Calculated properties

CsTiSeS2 in P-1, (100) surface, 21.5 Å film | GAM | E_vac − E_VBM 4.9 eV
MgAg2InF7 in #74, Ti_{In}, 1/4 substitution | PET-OMat-S (machine-learned potential) | substitutional energy -3.7 eV
Mg3Bi2 (0001) in #167, 8.6 Å thin film | MS-PBEl | CBM depth below vacuum 3.3 eV
Mn2FeSn in #63 | GGA-PBEsol | total magnetic moment per atom 1.3 μB per atom [lab value: Mn2FeSn (alloy, P63/mmc): saturation moment per atom = 1.045 μB (5 K, neutron powder diffraction)]
Ti8Ge4AlSnPb2 in C2/m | r²SCAN | N(E) within ~0.4 eV of EF 0.596 states/eV per atom
Cd2Hg2STe3 (010) in #8, 4.5 Å thin film | GGA-PBEsol | surface energy γ 0.2 J/m^2
BaSrZn2SiSn in P3m1 | r²SCAN | cell length a 4.482 Å | cell length c 9.558 Å
SrCu3O4 in #223, Sb_{Cu}, 1/12 substitution | HSE | N(E) within ~0.4 eV of EF 0.245 states/eV per atom
ZrTi2GeO8 in #35 | r²SCAN | calculated widest band gap in the vicinity of the Fermi level 2.080 eV | calculated gap between the highest occupied and lowest unoccupied levels 2.080 eV
TiSn4Se10, neutral Se vacancy (site 5 of 5) in a sheet, 30-atom cell | vdW-DF3-opt1 | work function φ 5.3 eV
Sc3InGaN5 in #160, Ge_{In}, 1/4 substitution | PET-OMat-S (machine-learned potential) | substitutional energy 0.0 eV
Ga4AlN3P2 (100) in #5, 7.7 Å thin film | GW (G₀W₀@PBEsol) (remark: doubtful: the cells may differ in a second way, such as a distortion that only some of them made, so their differences needn't come from the stated change) | calculated band gap Eg 1.7 eV
WMo2Se4Te2 in #8, ultrathin sheet, layer number N = 1 | rev-vdW-DF2 (remark: doubtful) | E_vac − E_VBM 5.6 eV
CaAg4P2 in #65 | MS-PBEl | N(E) within ~0.4 eV of EF 0.253 states/eV per atom
LuPt2Si2 in P4/nmm, Hf substituting for Lu, 1 in 8 | r2SCAN+SOC | substitutional energy 1.3 eV
orthorhombic SrCuO2 (100), 7.2 Å thin film | HISS | work function φ 2.1 eV
Mg5Zn3 in #193, Au_{Mg} (8-fold site), 1/20 substitution | HSE (remark: doubtful: it includes the strain energy of another functional's geometry) | substitutional energy -1.0 eV
Pb3CdSeTe3 (010) in #38, 17.6 Å thin film | GGA-PBEsol | E_vac − E_VBM 4.6 eV
wolframite-type FeVO4 in P2/c | GGA-PBEsol (remark: not the ground state) | lowest optical phonon frequency at Γ (imaginary shown as negative) 116.0 1/cm
YCd2SbO6 in R3, neutral Sb vacancy, 40-atom cell | TM | total spin magnetic moment of the cell 5 μ_B | max. atomic spin moment ms 0.604 μ_B
Cu4MoW3O14 in #1 | HSE (remark: doubtful: it includes the strain energy of another functional's geometry) | formation energy referenced to the P-1 phases of Cu2Mo2O7 and Cu2W2O7 0.158 meV/atom
Mg4Pd5Au in P4/mmm, (110) surface, 4.5 Å film | r2SCAN+rVV10 | work function φ 4.2 eV
CrAl3 in #194 | LDA | V/N 14 Å3/atom
Mg2CdZnO4 in #115, Ag_{Zn}, 1/8 substitution | MACE-MPA-0 (machine-learned potential) | substitutional energy 3.0 eV
Zr2Pt2S6TeSe in Cm | r2SCAN+D3(BJ) | formation energy referenced to the P3m1 phases of ZrPtS3Te and ZrPtS3Se -1.136 meV/atom
Pt2AuCu5 in #139, neutral V_{Cu} (next to 2 Au, 6 Cu and 4 Pt), 32-atom host supercell | GGA-PBEsol | N(E) within ~0.4 eV of EF 0.479 states/eV per atom
RhGaSe3 in P21/m, sheet, 1 layer | r2SCAN+D3(BJ) | ΔEf -0.5 eV/atom
HfZrSbAs in #164, neutral V_{As} (next to 6 Hf), 32-atom host supercell | r2SCAN+SOC | N(E) within ~0.4 eV of EF 0.458 states/eV per atom
BaCdBiF in #129 | r²SCAN | directionally averaged hole effective mass (harmonic mean) 0.281 m0
Sc5RuPd4 (110) in #123, 6.9 Å thin film | BEEF-vdW | work function φ 3.9 eV
LiRaFeF6 in #149 | r2SCAN+rVV10 | max. atomic spin moment ms 4.262 μ_B
Ba3PtAs4 in #12, Pd_{Pt}, 1/5 substitution | PET-OMat-S (machine-learned potential) | substitutional energy 0.2 eV